DFT results

Q: What does r²SCAN+rVV10 give for Na2BO4H4Cl (space group P4/nmm)?
A: The magnetization M is 0.00 μB per atom.

Q: What does HSE06+D3 give for β-selenium dioxide (space group Pmc21)?
A: The computed energy gap is 5.30 eV.

Q: What does HSE06 give for ZnMg3Te4 (space group I-42m)?
A: The atomic volume is 32.6 Å³ per atom.

Task: estimate the Boltzmann equation in r²SCAN+U, with Mg's mass set to 300 result for MgMo2O4 (space group Fd-3m) (temperature: 300, mass of: Mg, mass: 300.0) (remark: without scattering by spins).
Answer: r2SCAN+U phonon thermal conductivity in the b direction at 300 K from the Boltzmann transport equation with one element's atomic mass changed 16.92 W m⁻¹ K⁻¹ and phonon thermal conductivity in the c direction at 300 K from the BTE with r2SCAN+U force constants and an artificial mass for one element 16.92 W m⁻¹ K⁻¹

Task: estimate the r²SCAN, Reuss's bound at 300 K result for V8O (space group P42/mnm).
Answer: BR (300 K, r2SCAN) 204.0 GPa

Q: What does r²SCAN+rVV10 give for ZnGeBiAs (space group R3m)?
A: The magnetization M is 0.00 μB per atom.

Task: estimate the an index that was given by hand result for SnB4S7 (space group Pmn21) (gap: HSE06, wavelength: 532, pitch: 239, height: 266) (remark: with an index that was given by hand).
Answer: flat-lens zone efficiency η under 532 nm illumination 74.8 %, thin-film refractive index (n) at λ = 532 nm 2.78 and k_film(532 nm) 0.00

Task: estimate the HSE06 result for Zn5In2Te8 (space group I-4m2).
Answer: magnetization M 0.00 μB per atom

Task: estimate the r²SCAN+U result for the (01-12) surface of α-quartz BeF2 (space group P3121).
Answer: specific surface energy 0.84 J/m2

Task: estimate the r2SCAN result for LuLi3Br6 (space group C2).
Answer: mass density 4.30 g/cc, decomposition energy ΔEd (compound minus competing phases) 6 meV per atom and atomization energy per atom 3.58 eV atom⁻¹

Q: What does r2SCAN give for WNbTa (space group Fmm2)?
A: The compression modulus is 223 GPa.

Task: estimate the Boltzmann equation in r²SCAN result for Zr2N2Se (space group P63/mmc).
Answer: ratio of coherence conductivity κc to total lattice thermal conductivity κL at 300 K (BTE with the r2SCAN functional) 0.67 %, κph anisotropy (most conductive over least conductive direction) at T = 300 K in r2SCAN 1.75, lowest directional κL at 300 K (r2SCAN) 12.2 W m⁻¹ K⁻¹, mean relative phonon linewidth at 300 K (r2SCAN) 0.9 % and direction-averaged lattice contribution to the thermal conductivity at 300 K from Boltzmann transport theory at the r2SCAN level 18.27 W m⁻¹ K⁻¹

Q: What does Boltzmann equation in r²SCAN+U give for Ni4MgO8 (space group R-3m)?
A: The mode-averaged phonon linewidth normalized by frequency at 300 K in r2SCAN with a Hubbard U correction is 0.6 %.

Q: What does r²SCAN+rVV10 give for Pb5Te6 (space group C2/m)?
A: The G-modulus is 10 GPa and the Young's modulus E is 27 GPa.

Q: What does r2SCAN give for orthorhombic perovskite potassium niobate?
A: The formation energy per atom is -2.78 eV atom⁻¹.
As measured, it has a formation enthalpy of -1336 kJ/mol (orthorhombic perovskite, powder, 298 K, oxide melt solution calorimetry with thermochemical cycle).

Q: What does DD-RSH-CAM with spin-orbit coupling give for Ba3Ga4O9 (space group P-1)?
A: The computed energy gap is 6.56 eV.